Calculated properties

When a thin (110)-oriented layer of W (around 11 Å in thickness) is calculated with GGA-PBEsol, the work function φ is 4.84 eV.

When the (001) surface of wilkmanite (Ni3Se4) in C2/m (15.8 Å film) is calculated with GGA-PBE, the work function φ is 5.14 eV.

When Ni$_{3}$Ga$_{4}$(001) in C2/m (9.3-Å-thick slab) is calculated with WC, the work function φ is 4.46 eV.

When SrPtIn$_{2}$(001) in Cmcm (4.0-Å-thick slab) is calculated with GGA-PBE, the work function φ is 3.65 eV.

We ran rev-vdW-DF2 on an ultrathin sheet of 1T-TiSe$_{2}$ (2-layer slab) and found that its work function φ is 5.53 eV.

We ran AM05 on the (110) surface of TiWGe2Si2 in F222 (8.2 Å film) and found that its work function φ is 4.19 eV.

We ran GGA-PBE on a (100) film of In (about 8 Å thick, with Ag for the outermost In) and found that its work function φ is 4.25 eV.

When a phosphorus atom occupying a selenium lattice site in a sheet of MoSe$_{2}$ (4.17% P doping) is calculated with GGA-PBEsol (remark: doubtful), the work function φ is 5.40 eV.

We ran WC on a neutral silicon-on-selenium antisite defect in a sheet of HgSiCSe (biaxial strain ε$_{∥}$ = +1.5%, cell size 36 atoms) (remark: doubtful) and found that its work function φ is 4.44 eV.

When a thin (010)-oriented layer of ordered W$_{0.5}$Mo$_{0.5}$Si$_{2}$ (~8 Å thick ({001} of the parent tetragonal lattice)) is calculated with revPBE+SOC, the work function φ is 4.36 eV.

When a thin (100)-oriented layer of Ag$_{3}$Sn (roughly 7 Å in thickness, outermost Ag sites occupied by Au) is calculated with WC, the work function φ is 4.72 eV.

When a thin (001)-oriented layer of LaSe (roughly 9 Å in thickness, outermost La sites occupied by Lu) is calculated with r²SCAN, the work function φ is 2.95 eV.

When the (001) surface of Nb3Mo4 in C2/m (21.3 Å film) is calculated with PBE+rVV10L, the work function φ is 3.75 eV.

When Pt$_{2}$AgCu$_{4}$Al$_{3}$(010) in Cm (4.2-Å-thick slab) is calculated with r²SCAN, the work function φ is 4.63 eV.

When a neutral selenium monovacancy (13-fold site) in a sheet of SrHfSe$_{6}$ (32-atom host supercell) is calculated with r²SCAN (remark: doubtful), the work function φ is 4.83 eV.

We ran GGA-PBE on Ti$_{2}$Sn(11$\bar{2}$0) in P6$_{3}$/mmc (7.0-Å-thick slab) and found that its work function φ is 3.96 eV.

We ran r²SCAN on TiAl(100) in P4/nmm (5.6-Å-thick slab) and found that its work function φ is 3.58 eV.

We ran GGA-PBE on L1₀-ordered AuAg(101) (12.0-Å-thick slab) and found that its work function φ is 4.77 eV.

We ran r²SCAN on the (010) surface of Fe2CoPt in Immm (4.3 Å film) and found that its work function φ is 4.99 eV.

We ran GGA-PBEsol on a tin atom occupying a bismuth lattice site (site 1 of 2) in a sheet of Bi$_{2}$InSbTe$_{6}$ (1 in every 4 substituted) (remark: doubtful) and found that its work function φ is 4.75 eV.

When ZrTi$_{2}$N$_{3}$(010) in Immm (4.4-Å-thick slab) is calculated with GGA-PBE, the work function φ is 2.50 eV.

When AuPdSn$_{2}$(11$\bar{2}$0) in P$\bar{3}$m1 (8.5-Å-thick slab) is calculated with r2SCAN+SOC, the work function φ is 4.52 eV.

We ran GGA-PBE on the (11-20) surface of HfZrSe4 in R-3m (7.4 Å film) and found that its work function φ is 4.70 eV.

When a sheet of PtSeTe in P3m1 (3 layers) is calculated with LDA (remark: doubtful), the work function φ is 4.33 eV.

When NbWGe$_{2}$Si$_{2}$(010) in Cm (4.9-Å-thick slab) is calculated with GGA-PBEsol, the work function φ is 4.75 eV.

When CuSn$_{4}$(110) in Ccce (8.3-Å-thick slab) is calculated with r2SCAN+SOC, the work function φ is 4.16 eV.

When the (001) surface of Pd2TeS3 in P21 (18.6 Å film) is calculated with r²SCAN (remark: doubtful: the cells may differ in a second way, such as a distortion that only some of them made, so their differences needn't come from the stated change), the work function φ is 4.85 eV.

When an ultrathin sheet of As$_{4}$P$_{3}$I$_{3}$ in Cm (4-layer slab) is calculated with PBE+D3(BJ) (remark: doubtful: the k-mesh, or the interpolation on it, may be too coarse), the work function φ is 5.18 eV.

When an ultrathin sheet of Sb$_{2}$STe$_{2}$ in R3m (3-layer slab) is calculated with LDA (remark: doubtful), the work function φ is 4.20 eV. When Sb2STe2 (R-3m) is measured, the work function is 5 eV (single crystal, (0001) face, two-photon photoemission).

We ran optB86b-vdW on ordered W$_{0.5}$Mo$_{0.5}$(010) in Cmmm (8.9-Å-thick slab) and found that its work function φ is 4.95 eV.

We ran GGA-PBE on orthorhombic PtSi(100) in Pnma (5.6-Å-thick slab) and found that its work function φ is 5.14 eV. Measurements on PtSi (Pnma) find a work function of 5.4 eV (approximate mid-value of reported values).

When B2 NiMn(110) in Pm$\bar{3}$m (8.1-Å-thick slab) is calculated with revPBE, the work function φ is 4.27 eV.